First-principles data

ZrSiS₄ (space group I4₁/amd)
functional: hybrid DFT (HSE06)
ΔE_f: -1.13 eV per atom

Zr2ReTe6 (space group C2/m)
functional: hybrid DFT (HSE06)
remark: doubtful: it includes the strain energy of another functional's geometry
ΔE_f: -0.62 eV per atom

Ga₂Y (space group Cmcm)
functional: DFT (r2SCAN)
ΔE_f: -0.46 eV per atom
experiment: Ga2Y (P6/mmm): formation enthalpy = -204.3 kJ/mol (powder, high-temperature direct synthesis calorimetry)

SnNa₂Br₄ (space group Cmmm)
functional: DFT (PBEsol)
ΔE_f: -1.35 eV per atom